DFT-PBEsol run on Mn3VSe6 in R-3, +1.6% biaxial strain in (0001), no Poisson relaxation finished: calculated bandgap = 0.00 eV
DFT-r2SCAN run on rock-salt nickel monoxide, ISPIN = 1 finished: calculated bandgap = 0.00 eV; vs expt.: NiO (rocksalt (cubic), Fm-3m): band gap 4.0 eV
DFT-HSE06 run on Nb2SrBa3O9 in P-3m1, +2.4% [11-20] uniaxial strain, lateral dimensions fixed finished: calculated bandgap = 4.37 eV
evGW0@r2SCAN run on GeIBr2 in C2/m, under 1 GPa pressure finished: calculated bandgap = 4.61 eV
WC run on InGa3Al4N2P6 in Cm, +3.6% shear strain between [100] and [010] finished: calculated bandgap = 0.00 eV
HSEsol run on ZnMnIn2F6 in Fm-3m finished: calculated bandgap = 3.61 eV
HSE06+D3 run on C4H4Cl2HgN2O in P21/c, under 4.5 GPa pressure finished: calculated bandgap = 3.68 eV
DFT-HSE06 run on AuPt3Zr2Hf2 in Pmm2 finished: calculated bandgap = 0.00 eV
PBEsol0 run on TiZrSnSe6 in P312 finished: calculated bandgap = 1.05 eV
DFT-HSE06 run on Ta4SnC2Se in P-6m2 finished: calculated bandgap = 0.00 eV
vdW-DF-C09 run on Ti2ScLiO6 in R3 finished: calculated bandgap = 3.33 eV
DFT-r2SCAN run on Ru5Rh3 in P2/m, under 6 GPa pressure finished: calculated bandgap = 0.00 eV
DFT-HSE06 run on In4Pd5Ni in C2/m finished: calculated bandgap = 0.00 eV
optB88-vdW run on Al4Ru6SiGe in C2/m, [100] axis strained uniaxially by -0.5% finished: calculated bandgap = 0.00 eV
HISS run on HfTi2Ga4 in Immm, at 4 GPa finished: calculated bandgap = 0.00 eV
HSE12 run on C2H6Zn in P21/c, at 2 GPa finished: calculated bandgap = 5.70 eV
DD-RSH-CAM run on C3H4I2O2 in P21/c, under 1 GPa pressure finished: calculated bandgap = 5.30 eV
DFT-PBEsol run on Al2Ti2O7 in C2/c, +1.5% uniaxial strain along [001] finished: calculated bandgap = 3.70 eV
DFT-HSE06 run on AlPt6Y2 in C2/m finished: calculated bandgap = 0.00 eV
HSE06+D3 run on GeI3 in R-3 finished: calculated bandgap = 2.89 eV
evGW0@PBEsol run on iodine pentafluoride in Cmc21, under 4 GPa pressure finished: calculated bandgap = 8.18 eV
r2SCAN-L run on 6R-tantalum(IV) sulfide, -1.5% (0001) biaxial strain finished: calculated bandgap = 0.00 eV
DFT (LDA) run on MnVZr2Ge2 in P-4m2 finished: calculated bandgap = 0.00 eV
DFT-PBEsol run on IrCoGe2 in P21, [001] axis strained uniaxially by -0.8% finished: calculated bandgap = 0.00 eV
DFT-HSE06 run on Mo2Ba2NO5 in P4/mmm finished: calculated bandgap = 0.00 eV
DFT-HSE06 run on Al2ScBN4 in R3m finished: calculated bandgap = 3.97 eV
DFT-HSE06 run on PbZr2 in I4/mcm finished: calculated bandgap = 0.00 eV
DFT-HSE06 run on Sr2La2ZnW2O12 in R-3, on the lattice of Ba2La2ZnW2O12 finished: calculated bandgap = 4.73 eV
rev-vdW-DF2 run on Sn3TeSe5 in R3 finished: calculated bandgap = 0.00 eV
PBEsol+DMFT run on CoMnGe in Pnma, strained +2.25% in shear between [100] and [001] finished: calculated bandgap = 0.00 eV
TASK run on disilicon dinitride oxide in Cmc21 finished: calculated bandgap = 7.41 eV
DSH run on fcc argon in Fm-3m, -0.8% (111) biaxial strain (remark: doubtful: the differences between the cells may be largely numerical noise or rounding) finished: calculated bandgap = 14.70 eV; vs expt.: unstrained Ar (Fm-3m): band gap 14.2 eV (exciton series limit in absorption and reflection)